Simulation summary

* Ge3Si3N8 in #6, +0.75% biaxial strain in the (100) plane: PET-OMat-S (machine-learned potential) average volume per atom 11.7 A^3/atom
* h-scandium(III) nitride, -3% uniaxial strain along [0001]: revPBE+D3(BJ)-ATM average volume per atom 12.9 A^3/atom [experiment: unstrained ScN (Fm-3m): volume 11.46 Å³/atom (diffraction)]
* GaScN2 in #166: GGA-PBEsol average volume per atom 10.3 A^3/atom
* L12 Cu3Au in #221: PET-OMat-S (machine-learned potential) average volume per atom 13.4 A^3/atom [experiment: volume 13.08 Å³/atom (diffraction)]
* LiAg2Cd in Fm-3m: MACE-MPA-0 (machine-learned potential) average volume per atom 18.2 A^3/atom
* Ga2Al2N3P in Pm: GGA-PBEsol average volume per atom 12.9 A^3/atom
* ScGa2InN4 in #111: GGA-PBEsol average volume per atom 13.0 A^3/atom
* perovskite lanthanum scandium oxide: r2SCAN meta-GGA average volume per atom 13.3 A^3/atom [experiment: volume 13.31 Å³/atom (diffraction)]
* GaIn3P4 in #160: GGA-PBEsol average volume per atom 24.1 A^3/atom
* Cu2Pt2Co in #160, +3% uniaxial strain along [11-20]: PET-OMat-S (machine-learned potential) average volume per atom 13.6 A^3/atom
* LiNaBr2 in #123: GGA-PBEsol average volume per atom 23.2 A^3/atom
* MoW2TaS8 in #25, -1% uniaxial strain along [100]: GFN1-xTB (tight binding) average volume per atom 16.8 A^3/atom
* CoCdK2P2 in #64: GGA-PBE average volume per atom 23.9 A^3/atom
* Pd5CoFe2 in #123, +1.5% biaxial strain in the (100) plane: EAM (force field) average volume per atom 13.9 A^3/atom
* GaAuH4 in #65: rev-vdW-DF2 average volume per atom 11.6 A^3/atom
* GeTiO3 in #99: rev-vdW-DF2 average volume per atom 12.6 A^3/atom
* Cd4S2TeSe in #25, Pm order with 62% unlike pairs: r2SCAN meta-GGA average volume per atom 28.5 A^3/atom
* ZnCdTe2 in #156: bond-order (force field) average volume per atom 30.7 A^3/atom
* InAg in #187, +1.5% uniaxial strain along [11-20]: PET-MAD-S 1.6 (machine-learned potential) average volume per atom 20.7 A^3/atom
* Sn3GeO8 in #3: GGA-PBEsol average volume per atom 11.3 A^3/atom
* InGaN2 in P3m1, P3m1 order with 25% unlike pairs: PET-OMat-S (machine-learned potential) average volume per atom 13.9 A^3/atom
* Pd6Ge2Si in P-6, -2.4% biaxial strain in the (0001) plane: GGA-PBEsol average volume per atom 14.4 A^3/atom
* NiPtCoRu in #47: vdW-DF-cx average volume per atom 12.4 A^3/atom
* InGa5N4As2 in #156: PET-MAD-S 1.6 (machine-learned potential) average volume per atom 15.5 A^3/atom